SnGeBi2Te5 (R3m), +2.4% uniaxial strain along [1-100]
functional: rVV10
remark: without LO-TO splitting
highest zone-center phonon: 157 cm-1

BaCaOS (P63mc)
functional: r2SCAN
remark: without LO-TO splitting
highest zone-center phonon: 547 cm-1

BaPbBO3Br (P3), -2.4% biaxial strain in the (0001) plane
functional: r2SCAN
remark: without LO-TO splitting
highest zone-center phonon: 1242 cm-1

LuGaO3 (R32)
functional: PET-MAD-S 1.6 (machine-learned potential)
remark: without LO-TO splitting
highest zone-center phonon: 635 cm-1

Ta4Nb3W (P4/mmm)
functional: PET-OMat-S (machine-learned potential)
remark: without LO-TO splitting
highest zone-center phonon: 199 cm-1

TiCoAl2 (P4/mmm)
functional: PBEsol
remark: without LO-TO splitting
highest zone-center phonon: 411 cm-1

TiMoAl (P63/mmc)
functional: PET-MAD-S 1.6 (machine-learned potential)
remark: without LO-TO splitting
highest zone-center phonon: 397 cm-1

LaTi2Si4 (I4/mmm)
functional: PBEsol
remark: without LO-TO splitting
highest zone-center phonon: 360 cm-1

PbGeO4 (I-4m2)
functional: PBEsol
remark: without LO-TO splitting
highest zone-center phonon: 720 cm-1

Sn2GeSi5 (P3m1), +1.6% biaxial strain in the (0001) plane, other dimensions held
functional: HSE06
remark: without LO-TO splitting
highest zone-center phonon: 461 cm-1

ScIn3N4 (P-43m)
functional: r2SCAN
remark: without LO-TO splitting
highest zone-center phonon: 618 cm-1

NbVAl (Imma)
functional: PBEsol
remark: without LO-TO splitting
highest zone-center phonon: 504 cm-1

Rb2GeF2Cl4 (C2/m)
functional: AM05
remark: without LO-TO splitting
highest zone-center phonon: 555 cm-1

Ir2CuTa (Fm-3m)
functional: r2SCAN
remark: without LO-TO splitting
highest zone-center phonon: 195 cm-1

W2IrNi (Pmm2), +3% uniaxial strain along [100], other dimensions held
functional: PET-OMat-S (machine-learned potential)
remark: without LO-TO splitting
highest zone-center phonon: 196 cm-1

BaSr2HfSn2O9 (P3m1)
functional: MACE-MPA-0 (machine-learned potential)
remark: without LO-TO splitting
highest zone-center phonon: 764 cm-1

berndtite (SnS2) (P-3m1), +1.5% shear strain between [1-100] and [0001]
functional: rev-vdW-DF2
remark: without LO-TO splitting
highest zone-center phonon: 328 cm-1
experiment: unstrained SnS2 (P-3m1): highest zone-centre phonon 339 cm⁻¹ (single crystal, room-temperature far-infrared reflectivity)

Cs2SrF4 (I4/mmm), +0.5% biaxial strain in the (001) plane
functional: r2SCAN
remark: without LO-TO splitting
highest zone-center phonon: 360 cm-1

In3Ga2B2N7 (R3m)
functional: PBEsol
remark: without LO-TO splitting
highest zone-center phonon: 1213 cm-1

Cd4MgZnSe5Te (Cm)
functional: PET-OMat-S (machine-learned potential)
remark: without LO-TO splitting
highest zone-center phonon: 279 cm-1

CaSnF6 (Fm-3m)
functional: LDA
remark: without LO-TO splitting
highest zone-center phonon: 636 cm-1

In4Ga3P3As4 (R3m), +1.5% uniaxial strain along [0001]
functional: r2SCAN
remark: without LO-TO splitting
highest zone-center phonon: 354 cm-1

AgCNTe (Pnnm)
functional: PET-OMat-S (machine-learned potential)
remark: without LO-TO splitting
highest zone-center phonon: 2169 cm-1

In4LiI5 (R-3m), on the lattice of Ag4LiI5
functional: PBEsol
remark: without LO-TO splitting
highest zone-center phonon: 305 cm-1

SrPbWMoO8 (I-4)
functional: r2SCAN
remark: without LO-TO splitting
highest zone-center phonon: 927 cm-1

BiO2 (C2/c), -1.6% uniaxial strain along [100]
functional: HSE06
remark: doubtful: this method may have relaxed the cell to another structure than the given one; without LO-TO splitting
highest zone-center phonon: 702 cm-1

ordered GaP0.25As0.75 (P-4m2)
functional: PBEsol
remark: without LO-TO splitting
highest zone-center phonon: 348 cm-1

Al3Sc2Au2Zn (P-4m2)
functional: PBEsol
remark: without LO-TO splitting
highest zone-center phonon: 305 cm-1

Na2Rh (Fm-3m), at 1 GPa
functional: PBEsol
remark: doubtful; without LO-TO splitting
highest zone-center phonon: 178 cm-1

ordered Hf0.5Ti0.5CoW (Imm2)
functional: PET-OMat-S (machine-learned potential)
remark: without LO-TO splitting
highest zone-center phonon: 298 cm-1

WCrN (P4/nmm)
functional: MACE-MPA-0 (machine-learned potential)
remark: without LO-TO splitting
highest zone-center phonon: 458 cm-1

CsLiSnBr4Cl2 (C2), -2% biaxial strain in the (001) plane
functional: HSE06
remark: without LO-TO splitting
highest zone-center phonon: 298 cm-1